Calculated properties

## B1 titanium(IV) carbide, at 12 GPa
MEAM (force field) results
cell volume per atom: 10.3 Å3/atom
lab value: TiC (Fm-3m) at ambient pressure: volume = 10.13 Å³/atom (diffraction)